Computed values

Crystal & Symmetry & Case & experimental value & Theory & Remark & Result \\
\hline
PdSnBi & R-3m & - & - & rVV10 & - & min. optical phonon freq. at Γ (imag. as negative) 41.26 1/cm \\
δ-UO₃ & - & - & volume 17.82 Å³/atom (diffraction) & hybrid DFT (HSE06) & - & average volume per atom 17 Å3/atom \\
YFeGa₅ & P4/mmm & - & - & PBEsol+DMFT & - & maximum dynamically screened moment of a d shell in the paramagnetic state 0.355 μB; largest instantaneous d-shell magnetic moment 1.745 μB; quasiparticle mass renormalisation 1.293 \\
NbVSe₄ & Pm & - & - & DFT (LDA) & doubtful: it includes the strain energy of another functional's geometry & formation energy -0.8 eV per atom \\
YPt₂Ge₂ & I4/mmm & - & - & r²SCAN-L & - & density of states within about 0.4 eV of the Fermi energy 0.536 states/eV per atom \\
zinc-blende CdS & - & - & volume 24.81 Å³/atom (diffraction) & PET-OMat-S (machine-learned potential) & - & average volume per atom 26 Å3/atom \\
ZnV₂O₄ & I4₁/amd & biaxially strained by +3% in the (001) plane & - & DFT (PBEsol) & - & out-of-plane strain normal to (001) -3.733 % \\
Cs₂Hg₂Br₂I₃Cl & Pm & +1.6% axial strain in the [001] direction & - & SOGGA & doubtful: the cell may not be fully relaxed & orientationally averaged effective hole mass (harmonic average) 2.075 m₀ \\